Formula, Space group, System, Method, Volume [Å³ per atom], experiment
Ag, Fm-3m, +0.75% biaxial strain in the (001) plane, EAM (force field), 17.2, unstrained Ag (Fm-3m): volume 16.87 Å³/atom (diffraction)